TiCo3 (space group Fm-3m) was studied in r²SCAN, where its volume equals 12 Å³ per atom. As measured, TiCo3 (Pm-3m) has a volume of 11.38 Å³/atom (diffraction).
Within r²SCAN, CsCl-type HfRu is found to have a net magnetic moment of 0.0 μB per atom.
Within r²SCAN, BaSrAlO2(BO3) (space group P4bm) is found to have a volume of 12 Å³ per atom.
LaCoO2F (space group Pnma) was studied in r²SCAN, where its net magnetic moment equals 0.0 μB per atom.
orthorhombic perovskite SrTcO3 (space group Pnma) (transition: Néel) was studied in r²SCAN linear response, where its Curie-Weiss temperature by linear response equals -941 K, its magnon bandwidth by linear response equals 218 meV and its magnon speed by linear response equals 77.7 km/s.
Within HSE06, Cs3MoO3F3 (space group R3) is found to have a calculated least direct gap of 5.59 eV.
Within r²SCAN, Y4Zn2As2O5 (space group R-3m) is found to have a density of 5.82 g/cm³, an energy above competing phases of 60 meV/atom and a cohesive energy of 5.70 eV/atom.
CsLiCl2 (space group P4/nmm) was studied in r²SCAN, where its net magnetic moment equals 0.0 μB per atom.
Within GGA-PBE, MnNi5Sb2 (space group P4/nmm) is found to have a net magnetic moment of 0.0 μB per atom.
MnNiSn (space group Cmcm) was studied in r²SCAN, where its net magnetic moment equals 0.0 μB per atom.
MnNiAl (space group P4mm) was studied in r²SCAN, where its volume equals 13 Å³ per atom.
Within GGA-PBE, Heusler Ni2MnAl is found to have a net magnetic moment of 1.0 μB per atom.
Within r²SCAN, BaLuMgO2(BO3) (space group P4bm) is found to have a formation energy of -3.2 eV per atom.
Within r²SCAN, MnCo5BeSi (space group P4/mmm) is found to have a density of 7.66 g/cm³, a cohesive energy of 4.67 eV/atom and a states at Fermi level of 0.26 per eV per atom.
Within r²SCAN, MnNiZn (space group I4mm) is found to have a strain at the best simple match to MgAl2O4(001) that keeps its symmetry of 5.6 %.
Within r²SCAN+U, Ag2FeF6 (space group P42/m) is found to have a volume of 15 Å³ per atom.
Within r²SCAN, Mn4Ir2TlTe2 (space group I4/mmm) is found to have a density of 9.16 g/cm³, a cohesive energy of 4.18 eV/atom and a states at Fermi level of 0.311 per eV per atom.
Within r²SCAN+U, T-phase BFO is found to have a calculated least direct gap of 2.37 eV.
Mg2NiCo2Se5 (space group P-4m2) was studied in r²SCAN, where its net magnetic moment equals 0.8 μB per atom.
Cs2RbMoO3F3 (space group R3m) was studied in r²SCAN, where its formation energy equals -2.7 eV per atom.
Within r²SCAN, BaLaO(BO3) (space group P-42_1m) is found to have a volume of 16 Å³ per atom.
Within HSE06, YZnAsO (space group P6_3mc) is found to have a calculated band gap of 2.0 eV. In the lab, YZnAsO (P4/nmm) shows a band gap of 1.9 eV (optical).
Within r²SCAN+U, FeAlO3 (space group R3c) is found to have a strain at the best match to Co(0001) that keeps its symmetry of 0.4 %.
Within r²SCAN, cubic AlV2O4 is found to have a net magnetic moment of 0.0 μB per atom.
Within r²SCAN, manganese arsenide (space group P6_3/mmc) is found to have a density of 6.03 g/cm³, an energy above competing phases of 30 meV/atom, a cohesive energy of 3.47 eV/atom and a states at Fermi level of 0.30 per eV per atom. Experiment gives MnAs (hexagonal, P63/mmc) a density of 6.2 g/cm³ (X-ray diffraction).
Within r²SCAN, alpha-chromium(III) oxide is found to have a smallest cell that fits Fe(001) within 2% of 172 Å² and a strain at the best simple match to Fe(001) of 15.6 %.
Fe3AlO6 (space group R32) was studied in PBE+U, where its largest atomic moment equals 3.81 μB, its magnetisation equals 0.00 T and its lead of parallel spins over the best other order equals -262 meV per magnetic atom.
inverse Heusler Mn2NiSn was studied in r²SCAN, where its volume equals 15 Å³ per atom.
Ba3Fe2O5F2 (space group I4/mmm) was studied in r²SCAN, where its net magnetic moment equals 0.0 μB per atom.
Within BEEF-vdW, NdCr2AsO (space group I4_1/amd) is found to have a volume of 17 Å³ per atom.
Within r²SCAN, Sr-122 (space group P2/c) is found to have a net magnetic moment of 0.0 μB per atom.
CoBe (space group Pm-3m) was studied in r²SCAN, where its density equals 6.62 g/cm³, its energy above competing phases equals 4 meV/atom, its cohesive energy equals 4.44 eV/atom and its states at Fermi level equals 0.85 per eV per atom. Experiment gives it a density of 6.307 g/cm³ (X-ray density).